| compound | symmetry | system | functional | result | experimental value |
|---|---|---|---|---|---|
| CdHgS2 | P3m1 | (11-20) surface, 8.3 Å film | PW91 | ionization potential 5.93 eV | - |
| half-Heusler GdPtBi | - | point defect Sb_Bi, 1 in 8 | DFT (r2SCAN) | net magnetic moment of the simulation cell (spin only) 56.07 μB; maximum local spin moment 6.819 μB | - |
| MgZn₂O₃ | Immm | point defect V_O (q = 0) (site 2 of 2), 30-atom cell | PW91 | calculated widest gap in the density of states around E_F 2.050 eV; calculated occupied-unoccupied gap 2.050 eV | MgZn2O3 (alloy, P63mc): band gap 3.99 eV (film, optical transmission) |
| GaAlNAs | P3m1 | - | rev-vdW-DF2 | volume per atom 17.1 A^3/atom | - |
| bismuth(III) telluride (Bi₂Te₃) | R-3m | two-dimensional structure, 1 layer | SevenNet-0+D3(BJ) (machine-learned potential) | E_f -0.17 eV/atom | - |
| sanmartinite (zinc tungstate) | - | - | DFT-LDA | calculated widest gap in the density of states around E_F 2.819 eV; calculated occupied-unoccupied gap 2.819 eV | - |
| Al₃As₂Sb | I-4m2 | point defect V_As (q = 0), 30-atom cell | DFT (r2SCAN) | mean outward displacement of first-shell atoms from the defect site -0.223 Å; maximum host-atom displacement Δr_max 0.372 Å | - |
| Ge₃Si₃N₈ | P-6 | point defect V_Si (q = 0), 28-atom cell, from the pure elements | DFT (PBEsol) | formation energy E_f 11.84 eV | - |
| (100) TiCoSi surface | Pnma | 12.1 Å film | DFT-LDA | vacuum work function 4.93 eV | - |
| Ti6CN5 | P-1 | P substituting for N (site 1 of 3), 1 in 10 | DFT (r2SCAN) | lattice parameter a 3.054 Å; lattice constant b 5.289 Å; lattice constant c 8.074 Å; average bond length at the dopant site (6 nearest neighbors) 2.301 Å; ΔV/V (per-atom volumes) 4.987 % | - |
| HfVN₂ | P-6m2 | point defect Hᵢ (q = 0), 32-atom cell | AM05 | density of electronic states g(E) within roughly 0.4 eV on either side of the Fermi level 0.595 states/eV per atom | - |
| ZnBi2Te4 | R-3m | sheet, 1 layer | rev-vdW-DF2 | m_h* (harmonic average over directions) 0.374 m_0 | - |